First-principles data

With DFT-r2SCAN, we obtain for IrMg$_2$Sr (#63) an absorption of a small sphere in water (400 to 700 nm) of 20 μm²/μm³ and an absorption of a small sphere in water (700 to 1350 nm) of 7.5 μm²/μm³.
With DFT-r2SCAN, we obtain for AlBaSi (#194) an energy of formation of -0.47 eV/atom.
With DFT-r2SCAN, we obtain for CaIr2Al9 (I41/amd) an absorption of a small sphere in water (400 to 700 nm) of 12 μm²/μm³ and an absorption of a small sphere in water (700 to 1350 nm) of 4.5 μm²/μm³.
With r2SCAN+rVV10, we obtain for K2IBr (Pmmn) a hole mass (along a) of 0.81 m_e, a hole mass (along b) of 4.2 m_e and a hole mass (along c) of 27 m_e.
With DFT-r2SCAN, we obtain for Zn$_6$CuV (#38) a field gradient Vzz (V) of -1.84 ×10²¹ V/m², a field gradient's asymmetry (V) of 0.65, a quadrupole coupling size (V) of 2.32 MHz, a highest NQR line (V) of 0.474 MHz, a field gradient Vzz (Cu) of 1.35 ×10²¹ V/m² and a field gradient's asymmetry (Cu) of 0.56.
With r2SCAN+rVV10, we obtain for C$_{24}$H$_{24}$MnN$_6$O$_{10}$ (#2) a nearest neighbours (H–O) of 0.98 Å, a nearest neighbours (N–H) of 1.02 Å, a nearest neighbours (H–C) of 1.08 Å, a nearest neighbours (C–O) of 1.23 Å, a nearest neighbours (N–O) of 1.24 Å and a nearest neighbours (N–C) of 1.34 Å.
Calculations on hexagonal Ho5NiPb3 (P63/mcm, hexagonal) with DFT-r2SCAN yield an electrons per atom (filled shells, Ho 5d) of 2.0, a band centre from the Fermi level (filled shells, Ho 5d) of -2.03 eV, an electrons per atom (filled shells, Ni 3d) of 8.9, a band centre from the Fermi level (filled shells, Ni 3d) of -2.11 eV, an electrons per atom (filled shells, Pb 6s) of 1.5 and a band centre from the Fermi level (filled shells, Pb 6s) of -8.98 eV.
Calculations on Sr2Au4In3Al (P-4m2) with DFT-r2SCAN yield a resistivity times mean free path along worst axis of 35.3 ×10⁻¹⁶ Ω m².
With DFT-r2SCAN, we obtain for In$_2$AgIr$_2$Mg$_5$ (#127) an absorption of a small sphere in water (400 to 700 nm) of 18 μm²/μm³ and an absorption of a small sphere in water (700 to 1350 nm) of 4.0 μm²/μm³.
Experimentally, GaNdO3 (Pnma) has an electronic permittivity of 4.26 (along c, polarized infrared reflectance). Calculations on orthorhombic GaNdO$_3$ with r2SCAN shifted to the HSE06 gap yield a refractive index at long wavelengths of 2.03, an electronic permittivity of 4.13, a refractive index at 589 nm of 2.07, a birefringence at long wavelengths of 0.033, a birefringence at 589 nm of 0.035 and a Abbe number of 46.
Calculations on PtPd$_2$Mg (#123) with DFT-r2SCAN yield a shear modulus of 49.3 GPa, a Young's modulus of 134 GPa, a Poisson ratio of 0.36, a density of 11.8 g/cm³, a hydrostatic bulk modulus of 162 GPa and a universal anisotropy index of 1.2.
Calculations on BiCuYb (#186) with DFT-r2SCAN yield a states at the Fermi level per eV per atom of its element (Yb 5d) of 0.16, a states at the Fermi level per eV per atom of its element (Yb 4f) of 0.22, a states at the Fermi level per eV per atom of its element (Cu 3d) of 0.029, a states at the Fermi level per eV per atom of its element (Bi 6s) of 0.005 and a states at the Fermi level per eV per atom of its element (Bi 6p) of 0.080.